First-principles data

| crystal | system | functional | volume [Å³/atom] | experimental value |
|---|---|---|---|---|
| hexagonal lanthana | -2.4% biaxial strain parallel to (0001) | PBEsol | 15.7 | unstrained La2O3 (Ia-3): volume 18.62 Å³/atom (diffraction) |